We ran PBE+D3(BJ) on monoclinic NbW3S7Se (Pm, #6) (under uniaxial strain of +2% in the [100] direction) and found that its length of lattice vector a is 5.667 Å, its unit-cell parameter b is 3.195 Å, its lattice parameter c is 12.03 Å, its crystallographic density Dx is 7.227 g cm⁻³, its ⟨dNN⟩ is 2.426 Å and its shortest Se nearest-neighbour distance is 2.533 Å.
When a 2D form of BiSb3Te6 is calculated with DFT (PBE), the length of lattice vector a is 4.323 Å, the unit-cell parameter b is 24.47 Å, the ⟨dNN⟩ is 2.871 Å and the distance between the outermost atomic planes is 4.205 Å.
When trigonal AgAlTe2 (P-3m1, #164) is calculated with DFT (PBE), the length of lattice vector a is 4.070 Å, the lattice parameter c is 7.079 Å, the crystallographic density Dx is 6.378 g cm⁻³, the ⟨dNN⟩ is 2.896 Å, the shortest Al nearest-neighbour distance is 2.848 Å and the longest Al–neighbour distance in the first coordination sphere is 2.848 Å.
When orthorhombic NaSH (Pbcm, #57) is calculated with PBE+D3(BJ), the length of lattice vector a is 3.701 Å, the unit-cell parameter b is 7.083 Å, the lattice parameter c is 7.403 Å, the crystallographic density Dx is 1.919 g cm⁻³, the ⟨dNN⟩ is 1.833 Å and the min. NN distance for Na is 2.774 Å. As measured, NaSH (R-3m) has a density of 1.79 g/cm³ (given as specific gravity).
When Ge2As2Te5 (P-3m1) (+4.5% biaxial strain in the (0001) plane) is calculated with rev-vdW-DF2, the length of lattice vector a is 4.337 Å, the lattice parameter c is 15.89 Å, the crystallographic density Dx is 5.987 g cm⁻³, the ⟨dNN⟩ is 2.970 Å, the shortest Te nearest-neighbour distance is 2.908 Å and the longest Te–neighbour distance in the first coordination sphere is 3.078 Å. Experiment gives unstrained Ge2As2Te5 (trigonal, P-3m1) a = 4.084, c = 17.01 Å and a density of 6.3 g/cm³ (X-ray density).
When orthorhombic In2AlN3 (Cmc21, #36) ((100) in-plane biaxial strain of -0.8%) is calculated with DFT (PBE), the length of lattice vector a is 10.36 Å, the unit-cell parameter b is 5.880 Å, the lattice parameter c is 5.460 Å, the crystallographic density Dx is 5.962 g cm⁻³, the ⟨dNN⟩ is 1.994 Å and the shortest In nearest-neighbour distance is 2.176 Å.
We ran DFT (PBE) on rhombohedral Li2AgGe (R-3m, #166) and found that its length of lattice vector a is 4.480 Å, its lattice parameter c is 43.09 Å, its crystallographic density Dx is 5.171 g cm⁻³, its ⟨dNN⟩ is 2.645 Å, its shortest Li nearest-neighbour distance is 2.647 Å and its longest Li–neighbour distance in the first coordination sphere is 3.285 Å. As measured, it has a = 4.442, c = 42.71 Å (150 K, diffraction).
When monoclinic Zr2TiTaSi8 (P2, #3) is calculated with DFT (PBEsol), the length of lattice vector a is 4.881 Å, the unit-cell parameter b is 8.729 Å, the lattice parameter c is 4.883 Å, the crystallographic density Dx is 5.820 g cm⁻³, the ⟨dNN⟩ is 2.564 Å and the conventional-cell β is 119.3 deg.